Compound & Symmetry & Method & Remark & Result & expt. \\
\hline
Sn$_2$CGe & P3m1 & DFT-PBEsol & - & E$_{form}$ 0.51 eV atom⁻¹ & - \\
hcp Ni & - & DFT-PBE & - & electronic density of states near the Fermi level (within about 0.2 eV) 2.088 states/eV per atom; mean Fermi velocity ⟨v$_F$⟩ 1.907 10⁵ m/s; degree of spin polarisation around E$_F$ -83.39 %; highest spin magnetic moment among all atomic sites 0.620 Bohr magnetons & Ni (Fm-3m): ordered moment = 0.62 μB (for Ni, neutron scattering) \\
zinc-blende GaN & - & r²SCAN+D3(BJ) & - & conduction-band effective mass 0.17 m0 & electron mass = 0.15 m_e (zincblende, band edge) \\
HfSnSi$_2$O$_8$ & P2 & DFT-PBE & - & lowest zone-centre optic mode frequency (negative when imaginary) 127.1 1/cm & - \\
InCuNiSn intermetallic & F$\bar{4}$3m & DFT-PBE & - & theoretical bandgap 0.00 eV & - \\
LaCeCu2Sn2 & P-6m2 & DFT-r2SCAN & - & magnetization M 0.17 Bohr magnetons per atom & - \\
Mg$_2$GeZnO$_4$ & P4mm & MACE-MPA-0 (machine-learned potential) & without LO-TO splitting & highest Γ-point phonon frequency 529 1/cm & - \\
HfSiC2 & P63mc & DFT-PBEsol & - & unit-cell edge length a 3.287 Å; cell length c 11.14 Å; ρ$_{calc}$ 7.347 g/cm^3; ⟨d$_{NN}$⟩ 1.968 Å & - \\